DFT results

## rhombohedral S1 Se1 Sr2 in R-3m
HSE results
optical dielectric constant: 4.45
refr. index: 2.11
optical anisotropy Δn: 0.004
reflectivity below the band gap: 0.127
αe: 14.7 Å³ per formula unit

## hexagonal B1 N1 in P-6m2
r2SCAN and r2SCAN+rVV10 results
optical dielectric constant: 3.89
lattice contribution to the static dielectric constant: 1.36
refr. index: 1.97
optical anisotropy Δn: 0.486
reflectivity below the band gap: 0.107
αe: 2.07 Å³ per formula unit
observed: B1 N1 (hexagonal layered (hBN), P63/mmc): size of the birefringence = 0.9 (single crystal, at 250 nm, optically negative, imaging spectroscopic ellipsometry); B1 N1 (phase not stated): electronic permittivity = 4.5; B1 N1 (zincblende, F-43m): refractive index = 2.117 (nominally at 540-590 nm)

## tetragonal Ga1 In1 Mg1 Se4 in I-4
HSE results
optical dielectric constant: 5.65
refr. index: 2.38
optical anisotropy Δn: 0.047
reflectivity below the band gap: 0.166
αe: 27.4 Å³ per formula unit

## layered Li2Ti3O7
r²SCAN results
optical dielectric constant: 4.56
lattice contribution to the static dielectric constant: 17.3
refr. index: 2.14
optical anisotropy Δn: 0.264
reflectivity below the band gap: 0.131
αe: 16.9 Å³ per formula unit